r²SCAN+rVV10 gives a freestanding sheet of FeCoO4 [P2/m] (2L) a work function of 7.72 eV.
PW91 gives Na8TiSn3O12 [C2] (remark: doubtful: it includes the strain energy of another functional's geometry) a formation energy of -1.95 eV per atom.
PET-OMat-S (machine-learned potential) gives HfNb2C3 [Immm] a transverse speed of sound in a polycrystal of 4.230 km/s and an elastic Debye temperature of 614.2 K.
LDA gives a sheet of ZrNCl [R-3m] (1 layer) a calculated band gap of 1.88 eV. In the lab, bulk ZrNCl (R-3m) shows a band gap of 3.0 eV.